Computed values

Within r2SCAN meta-GGA, intermetallic CsAuHg (Cmcm) is found to have a magnetic moment of 0.00 μB/atom.
Within DFT (PBE), cadmium iodide (P42/nmc) is found to have a volume of 48.4 Å³/atom. In the lab, CdI2 (P3m1) shows a volume of 35.47 Å³/atom (diffraction).
RaLu2O4 (Cmcm) was studied in r2SCAN meta-GGA, where its volume equals 15.5 Å³/atom.
Within DFT (PBE), the samarium scandium fluoride SmScF6 (Imma) is found to have a density of 2.63 g/cm³ and an energy above competing phases of 57 meV/atom.
Within r2SCAN+rVV10, Al1 Cr1 H2 O4 (P3m1) is found to have a volume of 8.2 Å³/atom.
the niobium molybdenum boride Nb2MoB2 (P4/mbm) was studied in r2SCAN meta-GGA, where its density equals 8.25 g/cm³, its energy above competing phases equals -39 meV/atom, its cohesive energy equals 6.89 eV/atom and its states at Fermi level equals 0.26 per eV per atom.
Within spin-polarised G₀W₀@r2SCAN, LiMn2O4 (Imma) (start: r²SCAN) is found to have a margin from the conduction edge up to the lowest empty d level by G0W0 from r2SCAN of 0.00 eV.
Within r2SCAN+rVV10, MnCr2Se4 (C2/m) is found to have a largest atomic moment of 4.27 μB, a magnetisation of 0.00 T and a lead of parallel spins over the best other order of -16 meV per magnetic atom.
Within HSE06 hybrid DFT, As3 Cu4 P5 Si1 (P-1) is found to have a magnetic moment of 0.00 μB/atom.
Li2SrTiO4 (I-42m) was studied in r2SCAN meta-GGA, where its density equals 3.69 g/cm³ and its cohesive energy equals 5.54 eV/atom.
lanthanum tantalate (C2/c) was studied in DFT (PBE), where its calculated least direct gap equals 4.32 eV.
Within DFT (PBE), the europium iridium silicide EuIr2Si2 (I4/mmm) is found to have a largest atomic moment of 6.62 μB, a magnetisation of 0.92 T, a size of the spin polarisation at Fermi level of 45 % and a lead of parallel spins over the best other order of 2 meV per magnetic atom.
Within HSE06 hybrid DFT, the lithium manganese selenide Li2Mn4Se5 (I-4) is found to have a calculated band gap of 3.26 eV.
Within r2SCAN+U, tetragonal strontium hafnate (I4/mcm) is found to have a density of 7.63 g/cm³ and an energy above competing phases of 7 meV/atom. When SrHfO3 (perovskite) is measured, the density is 7.74 g/cm³ (from unit-cell volume).
LiMnInS3 (R3m) was studied in r2SCAN meta-GGA, where its formation energy equals -1.09 eV/atom.
the sodium bismuth manganese telluride Na2Bi2MnTe5 (P2/m) was studied in r2SCAN meta-GGA, where its density equals 5.88 g/cm³, its energy above competing phases equals 94 meV/atom and its cohesive energy equals 2.67 eV/atom.